Simulation summary

Within DFT (PBEsol), tetragonal RuHfZr [I4mm] is found to have a directionally averaged resistivity–mean free path product of 9.571 10⁻¹⁶ Ω m², an ab-plane ρ × λ of 7.756 10⁻¹⁶ Ω m², an out-of-plane (c-axis) ρλ product of 17.99 10⁻¹⁶ Ω m², an isotropic Poisson ratio (VRH) of 0.302, a speed of sound (longitudinal, polycrystalline) of 4.710 km/s and a transverse elastic wave velocity in the polycrystal of 2.509 km/s.
tetragonal Cu4Ti3 [I4/mmm] was studied in DFT (PBEsol), where its magnetic moment per atom equals 0.05 Bohr magnetons per atom.
Within HISS, tetragonal Al4Ir5Hf [P4/mmm] is found to have a V/N of 13.9 Å³/atom.
Within PET-OMat-S (machine-learned potential), orthorhombic AlYSc4N6 [Amm2] (remark: without LO-TO splitting) is found to have a highest optical phonon frequency at Γ of 641 cm⁻¹.
Within DFT (r2SCAN), tetragonal Zn3Ga4Ba [P4/mmm] is found to have a V/N of 20.2 Å³/atom.
Within DFT (PBEsol), tetragonal SrNa2SiO4 [I-42m] is found to have a bulk modulus B0 of 75 GPa.
Within DFT (r2SCAN), monoclinic BiLaRb2S4 [P2/m] (pressure: 4 GPa) is found to have a calculated direct band gap of 2.624 eV.
monoclinic BiRb2SbO4 [C2] (+1.5% strain applied along the [100] axis) was studied in DFT (PBEsol), where its ε(0) equals 11.3.
monoclinic lithium orthotantalate [C2/m] (biaxial ε∥ = +2%, (001) plane) was studied in DFT (r2SCAN) (remark: doubtful: two programs disagree under PBEsol), where its ε(0) equals 84.8.
SnHgSe2 [R3m] was studied in DFT (PBEsol), where its bulk modulus B0 equals 59 GPa.
Within DFT (r2SCAN), orthorhombic ordered PbGe0.5Si3.5 [Imm2] is found to have a density of states N(E) averaged over approximately EF ± 0.2 eV of 0.044 states/eV per atom, a polycrystalline shear modulus in the Voigt-Reuss-Hill approximation of 46.87 GPa, a VRH-averaged elastic modulus E of 115.7 GPa, an isotropic Poisson ratio (VRH) of 0.234, a speed of sound (longitudinal, polycrystalline) of 5.309 km/s and a transverse elastic wave velocity in the polycrystal of 3.127 km/s.
Within r²SCAN+rVV10, W2STe3 [P-3m1] is found to have a formation energy from the elements of -0.25 eV/atom.
Within DFT (PBEsol), rhombohedral InCdSbS [R3m] is found to have an elastic stiffness coefficient c44 of 15.61 GPa, an isotropic Poisson ratio (VRH) of 0.334, a speed of sound (longitudinal, polycrystalline) of 3.678 km/s, a transverse elastic wave velocity in the polycrystal of 1.837 km/s and an elastic Debye temperature θD of 198.2 K.
cubic AlPdZrMg [F-43m] was studied in DFT (PBEsol), where its elastic stiffness coefficient c44 equals 69.11 GPa, its polarization-averaged intraband plasma energy equals 4.494 eV, its directionally averaged resistivity–mean free path product equals 13.78 10⁻¹⁶ Ω m² and its isotropic Poisson ratio (VRH) equals 0.356.
AgInSiS4 [I-4] (on the lattice of AgInSiSe4) was studied in hybrid DFT (HSE06), where its calculated band gap Eg equals 2.62 eV.
Within r²SCAN+SOC, trigonal Al2Nb3Ti3C4 [P-3m1] is found to have a V/N of 13.1 Å³/atom.
Within DFT (PBEsol), tetragonal AlIn5P6 [P-4m2] (remark: doubtful) is found to have an ε(0) of 13.4.
tetragonal PtCuTiMg [I-4m2] (keeping the MgTiIrPt lattice) was studied in DFT (LDA), where its density of states N(E) averaged over approximately EF ± 0.2 eV equals 0.776 states/eV per atom and its mean Fermi velocity ⟨vF⟩ equals 2.784 10⁵ m/s.
Ta2CuPdAl2 [C2/m] was studied in DFT (r2SCAN), where its crystallographic density Dx equals 10.88 g cm⁻³, its average nearest-neighbor distance ⟨dNN⟩ equals 2.631 Å, its cell parameter a equals 8.598 Å, its unit cell dimension b equals 5.108 Å, its lattice parameter c equals 4.986 Å and its cell angle beta (conventional cell) equals 125.2 °.
Within HISS, cubic MnFr2I6 [Fm-3m] is found to have a calculated band gap Eg of 0.35 eV.
Within DFT (PBEsol), orthorhombic Al3NbTi2 [Cmmm] is found to have a resistivity ρ at 300 K of 22.9 uOhm cm.
tetragonal InZn2MgCa [I-4m2] was studied in DFT (r2SCAN), where its crystallographic density Dx equals 4.660 g cm⁻³, its average nearest-neighbor distance ⟨dNN⟩ equals 2.733 Å, its cell parameter a equals 4.374 Å, its lattice parameter c equals 11.55 Å and its average In-site bond length (4 nearest neighbors) equals 2.757 Å.
Within DFT (r2SCAN), monoclinic Au5Pt [C2/m] is found to have a V/N of 17.1 Å³/atom.
Within r²SCAN-L, diamond-cubic Ge [Fd-3m] is found to have a V/N of 23.3 Å³/atom. When Ge (Fd-3m) is measured, the volume is 22.63 Å³/atom (298 K, diffraction).